Computed values

Ti2Ir (space group I4/mcm) | PET-OMAD-S (machine-learned potential) | average volume per atom 16.4 Å³/atom
Ga1 Rh2 Ti1 (space group Fm-3m, No. 225) | r2SCAN-L | electronic density of states near the Fermi level (within about 0.2 eV) 0.841 states/eV per atom | average band velocity magnitude at E_F 2.468 10⁵ m/s
Ga3AlP2SbAs (space group P1), at 4 GPa | ωB97X | calculated band gap 5.37 eV
H2 K1 O3 P1 S1 (space group Cm, No. 8), biaxially strained by +1% in the (001) plane | vdW-DF | average volume per atom 15.2 Å³/atom [experimental value: unstrained H2 K1 O3 P1 S1 (Cm): volume = 14.40 Å³/atom (293 K, diffraction)]
Ag1 Cu4 Ru2 (space group R3m, No. 160), biaxially strained by +1.5% in the (0001) plane | r²SCAN | a-axis length 2.682 Å | cell length c 44.94 Å | volumetric mass density 10.04 g/cm3 | average nearest-neighbor distance 2.568 Å | minimum first-shell distance around Ru 2.607 Å | longest Ru bond length in the first coordination shell 2.886 Å
C2 N2 (space group Pbca, No. 61) | rev-vdW-DF2 | electron band mass 2.41 mₑ
Ag1 Bi1 Cu1 (space group I4/mmm, No. 139) | TPSS | calculated band gap 0.00 eV
Co1 Mn3 Ni7 Pt1 (space group Pmm2, No. 25) | HSE06 | calculated band gap 0.00 eV
MgZnSe2 (space group I-42d) | PBEsol | calculated band gap 1.86 eV
Al3 Ca3 Nb1 O14 Sn2 (space group P321, No. 150) | DD-RSH-CAM | calculated minimum vertical band gap 6.416 eV
Nb1 Ti5 (space group Amm2, No. 38), under uniaxial strain of -3% in the [001] direction | mBEEF | electronic density of states near the Fermi level (within about 0.2 eV) 1.320 states/eV per atom
C8O4Te2 (space group Pnnm) | HLE17 | hole effective mass (harmonic mean over directions) 0.884 mₑ
Fe1 Ni4 Ru1 (space group Pmmm, No. 47) | r²SCAN | electronic density of states near the Fermi level (within about 0.2 eV) 0.932 states/eV per atom | electron spin polarization in an energy window around E_F -18.65 % | largest on-site spin moment 3.035 μ_B
ordered HfGe0.5Si0.5O4 (space group I-4, No. 82), biaxially strained by +1% in the (001) plane | PBEsol | strain-induced change in total energy 2.929 meV/atom | average in-plane stress (σ_xx + σ_yy)/2 (tensile > 0) 4.973 GPa
ZrSiSe4 (space group I41/a) | HSE06 | volumetric mass density 5.500 g/cm3 | average nearest-neighbor distance 2.379 Å | a-axis length 6.158 Å | cell length c 13.86 Å | mean first-shell distance at the Se site 2.310 Å
PbGeP2 (space group I-42d) | PBEsol | average volume per atom 22.9 Å³/atom
Au8 Cd3 (space group C2/m, No. 12) | r²SCAN | electronic density of states near the Fermi level (within about 0.4 eV) 0.273 states/eV per atom
Cd1 Pb1 Se4 Zn1 (space group I-4, No. 82) | PBEsol (remark: doubtful: the gap is so narrow that the bands may be crossed or inverted) | calculated band gap 0.13 eV
P3 S2 Se2 (space group C2/m, No. 12) | r²SCAN | heat of formation 0.21 eV/atom
Fe2PtMnNi4 (space group P4/mmm) | PBEsol | lowest ω_opt(Γ) (< 0 if imaginary) 128.1 cm^-1
Re2 V2 W1 (space group R-3m, No. 166) | r2SCAN+rVV10 | electronic density of states near the Fermi level (within about 0.2 eV) 0.486 states/eV per atom
BaAu2SiS3Se (space group C2), C2 order with 40% unlike pairs | HSE06 | volumetric mass density 5.916 g/cm3 | average nearest-neighbor distance 2.346 Å | a-axis length 10.25 Å | cell parameter along the b axis 8.011 Å | cell length c 10.34 Å | angle β between the conventional lattice vectors a and c 103.8 degrees
Ag1 In2 Ni1 (space group P2_1/m, No. 11) | v2-sregTM | calculated band gap 0.00 eV
Au1 Fe1 Ga2 Rh4 (space group P4/mmm, No. 123) | PET-OMat-S (machine-learned potential) (remark: doubtful: it relaxed to a cell whose proportions differ from the given one's by over 8%) | heat of formation -0.32 eV/atom
Nb5 Ta1 (space group P-62m, No. 189) | WC (remark: doubtful: it includes the strain energy of another functional's geometry) | heat of formation 0.31 eV/atom
Au1 Ni2 Zn1 (space group P4/mmm, No. 123), at 5 GPa | LDA (VWN) | magnetic moment 0.00 μB/atom
Al4 Ir4 Mn2 Nb4 Ni1 Pt1 (space group I-42m, No. 121) | MACE-MPA-0 (machine-learned potential) | average volume per atom 14.7 Å³/atom
NiGaSi2O6 (space group R3) | r²SCAN | magnetic moment 0.11 μB/atom
C1 In2 V2 (space group P6_3/mmc, No. 194) | r²SCAN (remark: doubtful: it includes the strain energy of another functional's geometry) | heat of formation -0.34 eV/atom
ordered CsSrP0.5As0.5 (space group P4mm, No. 99), biaxially strained by -0.75% in the (001) plane | r²SCAN | strain-induced change in total energy 0.588 meV/atom | average in-plane stress (σ_xx + σ_yy)/2 (tensile > 0) -0.267 GPa
RePd5 (space group Cmmm) | HSE06 | average volume per atom 14.7 Å³/atom
Ca1 Cu1 O2 (space group Cmmm, No. 65), biaxially strained by -1.5% in the (010) plane | HSE06 | average volume per atom 11.5 Å³/atom